Simulation summary

Compound, Symmetry, Method, Result, lab value
K1 P3 Si2, "C2/c, no. 15", revPBE, formation energy -0.36 eV per atom, -
Au1 Hf1, "P4/nmm, no. 129", vdW-DF2, formation energy -0.51 eV per atom, -
α-aluminum oxide, "R-3c, no. 167", optB88-vdW, elastic constant C33 466 GPa; elastic constant C44 138 GPa; elastic constant C66 157 GPa, "C33 498 GPa (trigonal, single crystal, 298 K, adiabatic), C44 146 GPa (sapphire, 293 K), C66 168 GPa (sapphire, single crystal)"
Ba2 Nb1 O6 Tb1, "I4/m, no. 87", BLYP, volume 16.0 Å³ per atom, volume 15.19 Å³/atom (diffraction)